{"compound": "YCu3Zn2", "space_group": "Cmmm", "method": "DFT-r2SCAN", "room-temperature resistivity [μΩ cm]": 14.4}
{"compound": "ScTe", "space_group": "P4/nmm", "method": "DFT-PBEsol", "ρ_ab (phonon-limited, 300 K) [μΩ cm]": 27.57, "phonon contribution to the c-axis resistivity at 300 K [μΩ cm]": 126.1, "dimensionless electron–phonon coupling λ_el-ph": 0.429, "300 K electron mean free path [nm]": 4.617}
{"compound": "InGaSSe2", "space_group": "Cc", "system": "-1% biaxial strain in the (010) plane", "method": "vdW-DF", "mean atomic volume [Å3/atom]": 28.7}
{"compound": "Ba2SrCa", "space_group": "F-43m", "method": "DFT-HSE06", "density of states within about 0.2 eV of the Fermi energy [states/eV per atom]": 1.210, "G_VRH [GPa]": 6.93, "Hill Young's modulus E_H [GPa]": 17.15, "second-order elastic constant C11 [GPa]": 14.40, "second-order elastic constant C12 [GPa]": 9.14, "second-order elastic constant C44 [GPa]": 12.94}
{"compound": "Sc2ZrTiCu8", "space_group": "I4/mmm", "method": "DFT-HSE06", "density of states within about 0.4 eV of the Fermi energy [states/eV per atom]": 0.256, "spin polarization near the Fermi level [%]": -2.88, "maximum local spin moment [Bohr magnetons]": 0.874}
{"compound": "ScCu3AuSn", "space_group": "R3m", "method": "DFT-PBEsol", "mean atomic volume [Å3/atom]": 15.6}
{"compound": "TaV2Si6", "space_group": "C222", "method": "DFT-PBEsol", "lowest optical phonon frequency at Γ (imaginary shown as negative) [cm⁻¹]": 134.8, "dimensionless electron–phonon coupling λ_el-ph": 0.350, "300 K electron mean free path [nm]": 5.281}
{"compound": "Hf2GaSi3", "space_group": "R-3m", "method": "DFT-r2SCAN", "ρ_ab (phonon-limited, 300 K) [μΩ cm]": 38.42, "phonon contribution to the c-axis resistivity at 300 K [μΩ cm]": 46.92, "dimensionless electron–phonon coupling λ_el-ph": 1.043, "300 K electron mean free path [nm]": 2.851}
{"compound": "matlockite-type SrFI", "method": "DFT-r2SCAN", "mean atomic volume [Å3/atom]": 27.7}
{"compound": "TiNb2CN2", "space_group": "Amm2", "method": "PET-OMat-S (machine-learned potential)", "lowest optical phonon frequency at Γ (imaginary shown as negative) [cm⁻¹]": 206.3}
{"compound": "Be2Cd3S3Se2", "space_group": "R3m", "method": "DFT-PBEsol", "remark": "doubtful", "mean electronic dielectric constant ε_∞": 6.801, "long-wavelength index of refraction (isotropic average)": 2.608}
{"compound": "RhZnSn", "space_group": "F-43m", "method": "DFT-PBEsol", "computed energy gap [eV]": 0.00}
{"compound": "RaMg2S2O", "space_group": "Immm", "method": "DFT-PBEsol", "polycrystalline transverse sound velocity [km s⁻¹]": 2.647, "Θ_D (elastic) [K]": 320.4}
{"compound": "ordered ZnSn0.5Ge0.5P2", "space_group": "I-4", "method": "MN15", "computed smallest valence-to-conduction band gap at the same k-point [eV]": 3.200}
{"compound": "Ba3Bi4O9", "space_group": "R32", "method": "evGW@r²SCAN", "computed energy gap [eV]": 2.34}
{"compound": "Mg3N2", "space_group": "R-3c", "system": "at 16 GPa", "method": "PET-OMat-S (machine-learned potential)", "mean phonon thermal conductivity κ_ph at a temperature of 300 K [W/m·K]": 16.61, "κ_lat ⊥ c at 300 K [W/m·K]": 15.86, "c-axis component of the lattice thermal conductivity tensor at 300 K [W/m·K]": 18.10, "Tr(κ_L)/3 at 300 K with zero isotopic mass variance [W/m·K]": 17.20}
{"compound": "ordered InTe0.25Se0.5S0.25", "space_group": "Cm", "system": "-4.5% biaxial strain in the (100) plane, other dimensions held", "method": "r²SCAN+D3(BJ)", "lowest optical phonon frequency at Γ (imaginary shown as negative) [cm⁻¹]": 40.18}
{"compound": "In2Al2P3As", "space_group": "P-4m2", "system": "+3% uniaxial strain along [110], other dimensions held", "method": "DFT-PBEsol", "total energy per atom referenced to zero strain [meV atom⁻¹]": 6.947, "axial stress under uniaxial loading (tensile positive) [GPa]": 3.144}
{"compound": "Rb2ZrCl6", "space_group": "R-3", "system": "+1.2% biaxial strain in the (11-20) plane", "method": "PET-MAD-S 1.6+D3(BJ) (machine-learned potential)", "mean atomic volume [Å3/atom]": 29.0, "experimental value": "unstrained Rb2ZrCl6 (Fm-3m): volume = 29.29 Å³/atom (diffraction)"}
{"compound": "CaSnSeO6", "space_group": "P312", "method": "DFT (LDA)", "lowest optical phonon frequency at Γ (imaginary shown as negative) [cm⁻¹]": 122.5, "mean electronic dielectric constant ε_∞": 3.754, "long-wavelength index of refraction (isotropic average)": 1.938, "birefringence (n_e − n_o)": -0.193}
{"compound": "K2Cd2OSe2", "space_group": "C2/m", "system": "-3% biaxial strain in the (010) plane", "method": "MS-PBEl", "mean atomic volume [Å3/atom]": 25.8}
{"compound": "CuAl", "space_group": "P6/mmm", "method": "r²SCAN+D3(BJ)-ATM", "mean atomic volume [Å3/atom]": 14.7, "experimental value": "CuAl (C2/m): volume = 14.03 Å³/atom (diffraction)"}
{"compound": "Pd3O8", "space_group": "R-3", "method": "DFT-r2SCAN", "remark": "doubtful: two programs disagree under PBEsol", "heat of formation [eV/atom]": -0.16}
{"compound": "ordered Sc0.25In0.5Al0.25N", "space_group": "C2/m", "method": "PBEsol on HSE06 bands + SOC", "spherically averaged electron mobility μ_n (300 K) [cm²/Vs]": 852.3, "directionally averaged hole mobility at 300 K [cm²/Vs]": 121.0}